DFT-PBEsol predicts that TaAl5 in R-3c, No. 167 (+0.75% uniaxial strain along [0001]) has a calculated E_gap of 0.00 eV.
DFT-PBE gives BAl3P2As2 in Pmm2 a calculated E_gap of 0.70 eV.
HSE06@PBE gives SbNbO4 in Pnna, No. 52 a calculated E_gap of 3.88 eV. In the lab, SbNbO4 (Pna21) shows a band gap of 3.1 eV (powder, diffuse reflectance).
GW (G₀W₀@PBE) gives GaTaC2 in P63mc, No. 186 a calculated E_gap of 0.94 eV.
DFT (LDA) predicts that L12 SiNi3 (on the lattice of PtNi3) has a calculated E_gap of 0.00 eV. When unstrained SiNi3 (Pm-3m) is measured, the band gap is 0 eV (metallic, no gap).
DFT-PBE predicts that BaNbAsO6 in P312 has a calculated E_gap of 2.03 eV.
DFT-PBE gives cesium sodium yttrium fluoride (Cs2NaYF6) in Fm-3m, No. 225 (on the lattice of Cs2NaBiF6) a calculated E_gap of 6.62 eV.
PBE0@PBE predicts that CsRb5Au2Ge8 in Pmm2 (remark: doubtful: the step to a band edge, which was taken from another method's bands, may not hold here) has a calculated E_gap of 1.97 eV.